Within DFT (LDA), CaFCl in P4/nmm is found to have a mean electron mass of 0.59 m_e.
Cu3Al5 in Pm (-1% uniaxial strain along [100]) was studied in DFT-PBE (remark: doubtful), where its energy relative to the unstrained cell equals 0.702 meV/atom.
Ti3CN2 in P-3m1 was studied in MACE-MPA-0 (machine-learned potential), where its bulk modulus equals 274 GPa.
Within MACE-MPA-0 (machine-learned potential), GaAlAs2 in P3m1 (P3m1 order with 50% unlike pairs) is found to have an energy relative to the P3m1 order with 33% unlike pairs of 0.167 meV/atom.
Sc2RuFeO6 in C2/m was studied in SevenNet-l3i5 (machine-learned potential), where its volume equals 12 Å³/atom.
Within DFT-PBEsol, HgTe-II is found to have an energy of formation of -0.1 eV/atom. Experimentally, HgTe (F-43m) has a formation enthalpy of -33.9 kJ/mol, or -0.176 eV/atom (298 K).
CuGaO2 in P63/mmc (on the lattice of CuAlO2) was studied in DFT-PBEsol, where its lowest optical phonon at the zone centre (negative if imaginary) equals 37.55 cm⁻¹, its mean electronic relative permittivity equals 6.141, its long-wavelength refractive index (mean over directions) equals 2.478 and its birefringence (extraordinary less ordinary index) equals -0.365.
Within DFT (LDA), a sheet of VHfS2Se2 (+0.5% biaxial strain in its plane) is found to have a work function of 5.8 eV.
rosiaite-type SrSb2O6 was studied in DFT-PBEsol, where its theoretical smallest direct gap equals 3.237 eV.
Within DFT-PBEsol, rutile SnO2 in P42/mnm (+2% biaxial strain in the (001) plane) is found to have a theoretical smallest direct gap of 0.166 eV. Measurements on unstrained SnO2 (P42/mnm) find a band gap of 3.6 eV (300 K, optical).
Within DFT-PBEsol, Zr2HfSnTe8 in P2/m (remark: doubtful: it includes the strain energy of another functional's geometry) is found to have an energy of formation of -0.6 eV/atom.
Within DFT-PBE, Mn2FeZnC in P4/mmm (+0.8% uniaxial strain along [001]) is found to have a density of states within about 0.2 eV of the Fermi level of 0.741 states/eV per atom, a spin polarisation near the Fermi level of -67.40 %, a largest spin moment on one atom of 2.375 μB, an energy relative to the unstrained cell of 0.664 meV/atom and a uniaxial stress, positive in tension of 2.213 GPa.
Within vdW-DF2, BaSrHfZrO6 in Pmmm is found to have an energy of formation of -3.8 eV/atom.
LiInIr4O8 in F-43m was studied in DFT-PBE, where its energy of formation equals -0.7 eV/atom.
Within RPBE, InGaO3 II is found to have a theoretical smallest direct gap of 1.912 eV. In the lab, InGaO3 (β-Ga2O3 type, C2/m) shows a band gap of 3.3 eV (approximate).
Within DFT-PBEsol, MnP-type CoP is found to have a volume of 11 Å³/atom. Experiment gives it a volume of 11.66 Å³/atom (diffraction).